Computed values

Ta1 Ti1 (Cmmm, #65), ε_[100] = -1.2%, uniaxial by EAM (force field) (remark: without LO-TO splitting) -> highest phonon wavenumber at q = 0 (without LO–TO splitting) 245 cm⁻¹
Al6 Se7 (P2₁/m, #11) by PET-OMat-S (machine-learned potential) (remark: without LO-TO splitting) -> highest phonon wavenumber at q = 0 (without LO–TO splitting) 413 cm⁻¹
rock-salt tin antimonide (Fm3̄m, #225), ε_[001] = +1%, uniaxial by DFT (r2SCAN) (remark: without LO-TO splitting) -> highest phonon wavenumber at q = 0 (without LO–TO splitting) 76 cm⁻¹
BaPbHf2O6 (Pmm2), +0.8% uniaxial strain along [001] by DFT-PBEsol (remark: without LO-TO splitting) -> highest phonon wavenumber at q = 0 (without LO–TO splitting) 744 cm⁻¹
Al1 Ga2 N4 Y1 (I4̄, #82) by PET-OMat-S+D3(BJ) (machine-learned potential) (remark: without LO-TO splitting) -> highest phonon wavenumber at q = 0 (without LO–TO splitting) 640 cm⁻¹
rock-salt PbTe (Fm-3m), -1.2% uniaxial strain along [001] by DFT-PBEsol (remark: without LO-TO splitting) -> highest phonon wavenumber at q = 0 (without LO–TO splitting) 58 cm⁻¹; vs measured: unstrained PbTe (rock salt, Fm-3m): highest zone-centre phonon 18 cm⁻¹ (5 K, optical spectroscopy)
Al1 Ti1 W1 (P6̄m2, #187) by PET-OMat-S (machine-learned potential) (remark: without LO-TO splitting) -> highest phonon wavenumber at q = 0 (without LO–TO splitting) 281 cm⁻¹
zinc-blende ZnS by DFT-PBE (remark: without LO-TO splitting) -> highest phonon wavenumber at q = 0 (without LO–TO splitting) 261 cm⁻¹; vs measured: highest zone-centre phonon 277.5 cm⁻¹ (16 K, Raman scattering)
C, sheet, -1.6% biaxial strain in its plane by WC (remark: without LO-TO splitting) -> highest phonon wavenumber at q = 0 (without LO–TO splitting) 1686 cm⁻¹
boron nitride (P6₃/mmc, #194), +2% equibiaxial strain in (0001), other strain components zero by vdW-DF-cx (remark: without LO-TO splitting) -> highest phonon wavenumber at q = 0 (without LO–TO splitting) 1242 cm⁻¹; vs measured: unstrained BN (hexagonal, AA' stacking, P63/mmc): highest zone-centre phonon 1366 cm⁻¹ (Raman spectroscopy)
NbSn2S6 (P-3m1), at 6 GPa by DFT (LDA) (remark: without LO-TO splitting) -> highest phonon wavenumber at q = 0 (without LO–TO splitting) 392 cm⁻¹
Mg1 Te3 Zn2 (Cm, #8), ε_[100] = +3%, uniaxial by DFT-PBEsol (remark: without LO-TO splitting) -> highest phonon wavenumber at q = 0 (without LO–TO splitting) 277 cm⁻¹